Calculated properties

Compound & Symmetry & Theory & Formation energy [eV per atom] & experiment \\
\hline
C$_{2}$FeKN$_{4}$ & No. 122 & r²SCAN & -0.2 & - \\
K5Co2F12 & P-1 & r²SCAN+U & -2.6 & - \\
GaGeSr & No. 194 & r²SCAN & -0.6 & - \\
FeOs2O6 & C2 & r²SCAN+U & -1.3 & - \\
AgHg2AuO4 & P-1 & vdW-DF3-opt2 & -0.3 & - \\
chalcopyrite beryllium silicon nitride & No. 122 & r²SCAN+rVV10 & -1.5 & - \\
LiN$_{2}$W & No. 160 & r²SCAN & -0.7 & - \\
matlockite-type calcium hydride bromide & - & r²SCAN+rVV10 & -1.6 & - \\
As$_{3}$Be$_{3}$La & No. 194 & r²SCAN+rVV10 & -0.6 & - \\
O$_{8}$Th$_{3}$U & No. 166 & r²SCAN & -4.1 & - \\
WGeP & C2/m & r²SCAN & -0.2 & - \\
AlH$_{8}$O$_{8}$P & No. 120 & r²SCAN+rVV10 & -1.6 & - \\
Cs$_{2}$F$_{6}$IrNa & No. 166 & r²SCAN+rVV10 & -2.6 & - \\
NaS$_{4}$TaTl$_{2}$ & No. 121 & GGA-PBE & -0.8 & - \\
BaGeO$_{2}$Te & No. 28 & r²SCAN+rVV10 & -1.9 & - \\
CsNiWCl6 & P-6m2 & r²SCAN+U+rVV10 & -1.3 & - \\
CsPb$_{6}$ & No. 202 & r²SCAN & -0.1 & - \\
zircon-type lutetium phosphate & No. 141 & r²SCAN & -3.3 & formation enthalpy -3.378 eV/atom (powder, 298.15 K, oxide-melt solution calorimetry) \\
FK$_{2}$Lu$_{2}$Pb$_{2}$ & No. 139 & r²SCAN & -1.1 & - \\
As$_{4}$Cd$_{3}$HfK$_{2}$ & No. 21 & r²SCAN+rVV10 & -0.6 & - \\
F$_{11}$NaNiZr$_{2}$ & No. 12 & r²SCAN+U & -3.6 & - \\
Pb2AlOsO6 & Fm-3m & r²SCAN & -1.7 & - \\
K$_{3}$O$_{16}$V$_{7}$ & No. 8 & r²SCAN+U & -2.4 & - \\
normal spinel zinc ferrite & - & GGA-PBE & -1.3 & formation enthalpy -1179.1 kJ/mol (cubic, 298 K) \\